DFT results

With DFT-PBEsol, we obtain for rock-salt CaS (Fm-3m) (at 1 GPa) a mean atomic volume of 22 Å³ per atom. Experiment gives CaS (Fm-3m) at ambient pressure a volume of 23.03 Å³/atom (diffraction).
With DFT-PBEsol, we obtain for zinc-blende BeS a hole conductivity effective mass (directional harmonic mean) of 0.453 m0, a Voigt–Reuss–Hill shear modulus of 66.22 GPa, a Young's modulus (Voigt–Reuss–Hill average) of 162.0 GPa, an elastic stiffness coefficient c11 of 160.5 GPa and an elastic stiffness coefficient c12 of 65.87 GPa.
With AM05, we obtain for MgZnO2 (P4/mmm) a m_e* of 0.23 m0.
Calculations on Ag3Sn (Pm-3m) with DFT-PBEsol (remark: without LO-TO splitting) yield an ω_max(Γ) of 150 1/cm.
With HSE06@PBE, we obtain for B6P (R-3m) (+2.4% (0001) biaxial strain, out-of-plane dimension fixed) a calculated E_g of 3.2 eV. Experimentally, unstrained B6P (R-3m) has a band gap of 3.35 eV.
Calculations on stishovite (SiO2) (P42/mnm) (at 5 GPa) with DFT-PBEsol yield a cell length a of 4.166 Å, a length of lattice vector c of 2.674 Å, a mass per unit volume of 4.298 g/cm3, a nearest-neighbor distance averaged over all atoms of 1.762 Å, a shortest center-to-vertex distance in the Si coordination polyhedron of 1.762 Å and a maximum distance from Si to its first-shell neighbors of 1.799 Å. Experiment gives SiO2 (stishovite, P42/mnm) at ambient pressure a = 4.18, c = 2.667 Å and a density of 4.287 g/cm³.
Calculations on AlBNAs (R3m) (-1% axial strain in the [0001] direction) with DFT-PBEsol yield a cell length a of 3.249 Å, a length of lattice vector c of 16.08 Å, a mass per unit volume of 4.293 g/cm3, a nearest-neighbor distance averaged over all atoms of 1.786 Å, a shortest center-to-vertex distance in the Al coordination polyhedron of 1.949 Å and a maximum distance from Al to its first-shell neighbors of 1.949 Å.
Calculations on CoGe (Pm-3m) with DFT-PBEsol yield a mass per unit volume of 9.119 g/cm3, a nearest-neighbor distance averaged over all atoms of 2.497 Å, a cell length a of 2.883 Å and a Ge-site bond length averaged over the 8 nearest neighbours of 2.497 Å. In the lab, CoGe (Ni3Sn4 type, C2/m) shows a density of 8.24 g/cm³ (pycnometric).
Calculations on W (Im-3m) with DFT-r2SCAN yield a DOS near E_F (about ±0.2 eV) of 0.391 states/eV per atom, a mean carrier speed at the Fermi energy of 8.487 10⁵ m/s, an orientationally averaged unscreened plasma frequency of 7.511 eV and a directionally averaged resistivity–mean free path product of 8.870 10⁻¹⁶ Ω m². As measured, it has a plasma energy of 6.2 eV (295 K, Drude fit). As measured, W (Im-3m) has a product of resistivity and mean free path of 10.1 10⁻¹⁶ Ω m² (film, by Fuchs' model, Fuchs-Sondheimer fit of resistivity against thickness).
With PET-OMAD-S (machine-learned potential), we obtain for FeB-type LaSi a mean atomic volume of 25 Å³ per atom. In the lab, it shows a volume of 25.16 Å³/atom (diffraction).
Calculations on VTiC (R3m) with DFT-PBEsol yield a ΔE_f of -0.6 eV atom⁻¹.
With PET-OMat-S (machine-learned potential), we obtain for Ta3NbC2 (P3m1) a bulk modulus K of 226 GPa.
Calculations on ZrTaSi2 (P4/mmm) with MACE-MPA-0 (machine-learned potential) yield a Voigt–Reuss–Hill shear modulus of 75.09 GPa, a Young's modulus (Voigt–Reuss–Hill average) of 188.9 GPa, an elastic stiffness coefficient c11 of 230.5 GPa, an elastic stiffness coefficient c12 of 148.5 GPa, an elastic stiffness coefficient c13 of 10.70 GPa and an elastic stiffness coefficient c33 of 368.1 GPa.
With DFT-PBE, we obtain for rock-salt HfN (Fm-3m) a DOS near E_F (about ±0.2 eV) of 0.298 states/eV per atom and a mean carrier speed at the Fermi energy of 11.17 10⁵ m/s.
With PET-MAD-S 1.6 (machine-learned potential), we obtain for InAlN2 (R3m) (+1% (0001) biaxial strain, out-of-plane dimension fixed) a strain energy per atom of 3.165 meV per atom and a mean in-plane stress σ_∥ (positive = tensile) of 3.843 GPa.
Calculations on β-Mg3As2 with DFT-PBEsol (remark: doubtful) yield an average ε_∞ of 11.11, an average κ_L at 300 K of 2.242 W m⁻¹ K⁻¹, an in-plane (⊥ c) lattice thermal conductivity at 300 K of 2.119 W m⁻¹ K⁻¹, a lattice thermal conductivity in the c direction at 300 K of 2.487 W m⁻¹ K⁻¹, a κ_l,avg (300 K, no isotope scattering) of 2.253 W m⁻¹ K⁻¹ and a n_avg (long-wavelength limit, mean over directions) of 3.333.
With DFT-PBEsol, we obtain for antifluorite K2Se (Fm-3m) a calculated E_g of 2.1 eV.
Calculations on TaReMoP3 (P-6) with DFT-r2SCAN yield an electron-phonon resistivity at 300 K of 41 μΩ-cm.
With DFT-PBEsol, we obtain for zinc-blende GaAs (F-43m) a bulk modulus K of 70 GPa. Measurements on GaAs (F-43m) find a bulk modulus of 75.5 GPa (300 K, adiabatic).
With DFT-PBEsol, we obtain for B1 BaO (6 GPa) a Voigt–Reuss–Hill shear modulus of 41.23 GPa, a Young's modulus (Voigt–Reuss–Hill average) of 109.4 GPa, an elastic stiffness coefficient c11 of 190.5 GPa, an elastic stiffness coefficient c12 of 62.04 GPa and an elastic stiffness coefficient c44 of 30.42 GPa. In the lab, BaO (Fm-3m) at ambient pressure shows a shear modulus of 36 GPa (298 K) and a C12 of 48.1 GPa (single crystal, 293 K, ultrasonic). In the lab, BaO (NaCl structure, Fm-3m) at ambient pressure shows a C44 of 34 GPa. In the lab, BaO (cubic, Fm-3m) at ambient pressure shows a C11 of 122 GPa (single crystal, 298 K).
Calculations on B2 PdCu (Pm-3m) (-1.2% biaxial strain in the (001) plane) with DFT-PBE yield a mean carrier speed at the Fermi energy of 3.697 10⁵ m/s, an orientationally averaged unscreened plasma frequency of 5.686 eV, a Drude plasma frequency for light polarized in the basal plane of 5.723 eV, a Drude ħω_p (c-axis component) of 5.612 eV, a directionally averaged resistivity–mean free path product of 9.568 10⁻¹⁶ Ω m² and a (ρλ)_ab of 9.545 10⁻¹⁶ Ω m².
With SCAN, we obtain for Al2InN3 (P-3m1) (remark: doubtful) a hole conductivity effective mass (directional harmonic mean) of 0.679 m0.
With DFT-PBEsol, we obtain for NaSbF6 (Fm-3m) (10 GPa) a mean atomic volume of 15 Å³ per atom. In experiments on NaSbF6 (Fm-3m) at ambient pressure, the volume is 17.13 Å³/atom (diffraction).
Calculations on MgHgS2 (P-4m2) (+2% (001) biaxial strain) with DFT (LDA) yield a mean atomic volume of 23 Å³ per atom.